Simulation summary

We ran r2SCAN's bands fitted to HSE06's (with spin-orbit coupling) on HgMg2Te3 (I-4m2) (temperature: 900, bands: hse06, carriers: holes, doping: 19) and found that its band gap of the bands used, in HSE06 with spin-orbit coupling is 1.55 eV.
We ran r2SCAN+rVV10 on the (110) facet of SnCu5Th (Pnma) and found that its work function is 3.93 eV.
We ran r2SCAN with independent particles and G0W0's gap, at long wavelengths on Zn2Mg5Se7 (P3m1) and found that its long-wave birefringence by independent particles is 0.097 and its long-wave refractive index by independent particles is 2.39.
We ran Boltzmann equation in r2SCAN on ThLiSbO (P4/nmm) (temperature: 300) and found that its mean lattice thermal conductivity at 300 K by the Boltzmann equation in r2SCAN is 5.94 W/(m K), its lattice thermal conductivity in r2SCAN at 300 K in the worst direction is 3.15 W/(m K), its ratio of the lattice thermal conductivity in r2SCAN at 300 K in the best direction to that in the worst is 2.3, its mean width of the phonons, as a share of their frequency, in r2SCAN at 300 K is 1.4 % and its share of the lattice thermal conductivity that is tunnelling between modes at 300 K by the Boltzmann equation in r2SCAN is 2.71 %.
We ran HSE on MgAg2GeTe4 (I-4) and found that its calculated band gap is 1.09 eV.
When SnZnPt (F-43m) is calculated with r²SCAN, the width of the hyperbolic range of photon energy is 0.00 eV, the chroma C* is 39, the lightness L* is 88, the redness a* is -1, the yellowness b* is 39 and the least plasma energy over polarisations is 8.10 eV.
When AlCuSi2As4 (I-4) is calculated with DD-RSH-CAM with spin-orbit coupling, the calculated excess of the least direct gap over the band gap by DD-RSH-CAM is 0.00 eV.
When CdHgMg2S4 (R3m) (temperature: 300, mass of: Hg, mass: 112.4) is calculated with Boltzmann equation in PET-MAD, on a structure that the potential relaxed and DFT didn't, with Hg's mass set to 112.4, the mean lattice thermal conductivity at 300 K by the Boltzmann equation in a learned potential, with one element's mass changed is 3.97 W/(m K), the lattice thermal conductivity in its best direction at 300 K by the Boltzmann equation in a learned potential, with one element's mass changed is 5.29 W/(m K), the lattice thermal conductivity in its worst direction at 300 K by the Boltzmann equation in a learned potential, with one element's mass changed is 1.32 W/(m K), the ratio of the best direction's lattice thermal conductivity to the worst's at 300 K by the Boltzmann equation in a learned potential, with one element's mass changed is 4.02, the mean lattice thermal conductivity with one isotope of each element at 300 K by the Boltzmann equation in a learned potential, with one element's mass changed is 4.07 W/(m K) and the mean width of the phonons, as a share of their frequency, at 300 K by the Boltzmann equation in a learned potential, with one element's mass changed is 3.02 %.
We ran r2SCAN+rVV10 on CuNd2SbSe5 (Pnma) and found that its bulk modulus is 62 GPa.
We ran r²SCAN on the (02-21) facet of RhCuTe2 (P-3m1) and found that its surface energy is 0.53 J/m².
We ran r2SCAN+U on P2-NaCoO2 (P63/mmc) (temperature: 300, grain: 20) and found that its lattice thermal conductivity in its best direction at 300 K by the Boltzmann equation in r2SCAN+U is 54.30 W/(m K), its mean lattice thermal conductivity with one isotope of each element at 300 K by the Boltzmann equation in r2SCAN+U is 40.40 W/(m K), its share of the heat-carrying phonons' scattering that is by four-phonon collisions at 300 K by the Boltzmann equation in r2SCAN+U is 8.0 %, its free path beyond which half of the heat is carried at 300 K by the Boltzmann equation in r2SCAN+U is 45.9 nm, its lattice thermal conductivity along a at 300 K by the Boltzmann equation in r2SCAN+U is 54.30 W/(m K) and its lattice thermal conductivity along b at 300 K by the Boltzmann equation in r2SCAN+U is 54.30 W/(m K). When NaCoO2 (R-3m) is measured, the thermal conductivity is 37 W/(m K) (in the basal plane, 300 K).
We ran AMSET without the carriers' screening of phonons (r2SCAN's bands fitted to HSE06's, with spin-orbit coupling) on CaAl2Si2-type Cd2BaAs2 and found that its mobility of holes at 300 K by AMSET is 112 cm²/(V s), its peak power factor with holes at 300 K by AMSET is 7.5 μW/(cm K²), its Seebeck coefficient with 10¹⁹ holes per cm³ at 300 K by AMSET is 205 μV/K, its peak figure of merit with holes at 300 K for an assumed lattice is 0.17, its mobility of holes at 300 K by AMSET along the second-best axis is 137 cm²/(V s) and its rate at which polar phonons scatter holes in the pure crystal at 300 K is 45.2 per ps.
We ran revTPSS on Fe3Si (Pm-3n) and found that its net magnetic moment is 1.62 μB per atom. Experimentally, Fe3Si (D0_3, Fm-3m) has a saturation moment per atom of 1.15 μB (polycrystal, 300 K, MPMS magnetometry).
We ran r²SCAN on SrPt2AuO6 (Cmmm) and found that its net magnetic moment is 0.00 μB per atom.
We ran r²SCAN on TiHf5Ba2Ra4O18 (P-3m1) and found that its electronic permittivity by r2SCAN is 4.61.
We ran r²SCAN on the (111) surface of HfW2O8 (P2) and found that its surface energy is 0.73 J/m².
We ran r²SCAN on NiBeAl3 (Cmcm) and found that its formation energy is -0.31 eV per atom.
We ran r2SCAN+rVV10 on SnNaP (P63mc) and found that its bulk modulus is 36 GPa.
When Hg4As3P5 (P1) is calculated with r2SCAN+rVV10, the lattice thermal conductivity along a at 300 K by the Boltzmann equation in r2SCAN is 1.16 W/(m K), the lattice thermal conductivity along b at 300 K by the Boltzmann equation in r2SCAN is 1.17 W/(m K), the lattice thermal conductivity along c at 300 K by the Boltzmann equation in r2SCAN is 1.54 W/(m K), the free path beyond which half of the heat is carried at 300 K by the Boltzmann equation in r2SCAN is 27.8 nm, the mean lattice thermal conductivity with one isotope of each element at 300 K by the Boltzmann equation in r2SCAN is 1.30 W/(m K) and the share of the heat-carrying phonons' scattering that is by four-phonon collisions at 300 K by the Boltzmann equation in r2SCAN is 17.7 %.
We ran HSE06, on the structure from r2SCAN+U, of the electrons alone, at long wavelengths on VTiSr2O6 (I4/mmm) and found that its refractive index is 2.317 and its birefringence is 0.053.
When LaBiOSe2 (R-3m) (temperature: 300, grain: 50) is calculated with r2SCAN+rVV10, the lattice thermal conductivity in its best direction at 300 K by the Boltzmann equation in r2SCAN is 4.08 W/(m K), the mean lattice thermal conductivity with one isotope of each element at 300 K by the Boltzmann equation in r2SCAN is 3.13 W/(m K), the share of the heat-carrying phonons' scattering that is by four-phonon collisions at 300 K by the Boltzmann equation in r2SCAN is 5.8 %, the free path beyond which half of the heat is carried at 300 K by the Boltzmann equation in r2SCAN is 26.0 nm, the lattice thermal conductivity along a at 300 K by the Boltzmann equation in r2SCAN is 4.08 W/(m K) and the lattice thermal conductivity along b at 300 K by the Boltzmann equation in r2SCAN is 4.08 W/(m K).
We ran r²SCAN on HfZr3N4 (Pm-3m) and found that its volume is 11.9 Å³ per atom.
When Ta2VN5 (Cmcm) is calculated with r²SCAN, the formation energy is -1.02 eV per atom.
We ran r2SCAN with the coupling to phonons on BiSn3Hg4Ra8 (Pm-3m) and found that its Sommerfeld coefficient γ in r2SCAN is 21.25 mJ/(mol K²).